- intermetallic ScCu$_{3}$ (Pmmn, No. 59): r2SCAN meta-GGA shear modulus 40 GPa, Young's modulus 107 GPa
- Mg3HfBe2B26 (P-1): r2SCAN+rVV10 formation energy -0.1 eV per atom
- CuBe2 (Fd-3m), (111) surface, slab: large: r2SCAN meta-GGA adsorption energy of Cl by r2SCAN -1.80 eV, adsorption energy of OH by r2SCAN -2.21 eV, adsorption energy of Cl less that of OH by r2SCAN 0.40 eV
- SrHfSe3 (Pnma): HSE06+D3 calculated band gap 0.7 eV
- intermetallic MnNi$_{2}$Sn$_{2}$ (P-3m1, No. 164): r2SCAN meta-GGA density 8.21 g/cm³, energy above competing phases 15 meV/atom, cohesive energy 4.00 eV/atom, states at Fermi level 0.27 per eV per atom
- MgCl$_{2}$·2H$_{2}$O (C2/m, No. 12), (110) facet: r2SCAN+rVV10 ionization potential 7.6 eV
- intermetallic Ta$_{2}$NiRh$_{2}$Ir$_{3}$ (P-4m2, No. 115), (112) facet, non-spin-polarized: r2SCAN meta-GGA work function 5.2 eV
- BeAl$_{2}$O$_{4}$ (beryllium aluminum oxide) (Fd-3m, No. 227): GGA-PBEsol volume 8 Å³ per atom [experimental value: BeAl2O4 (Pnma): volume = 8.16 Å³/atom (diffraction)]
- Mg$_{7}$Be$_{8}$GaS$_{16}$ (magnesium beryllium gallium sulfide) (P2, No. 3): r2SCANh volume 18 Å³ per atom
- CsRbLa$_{2}$Th$_{2}$Ti$_{2}$O$_{12}$ (P-4, No. 81): r2SCAN meta-GGA (remark: with most of the surface rearranged) elongation of the equilibrium shape 1.05, flatness of the equilibrium shape 1, mean surface energy of the equilibrium shape 0.83 J/m², formation energy of a 5 nm particle -3.277 eV per atom, sphericity of the equilibrium shape 0.93
- MgZnSe$_{2}$ (magnesium zinc selenide) (P-4m2, No. 115): r2SCAN meta-GGA density 4.20 g/cm³, energy above competing phases 19 meV/atom, cohesive energy 3.20 eV/atom
- CdIr2S4 (Fd-3m): HSE06 hybrid DFT calculated least direct gap 2.21 eV, calculated band gap with spin-orbit coupling 2.14 eV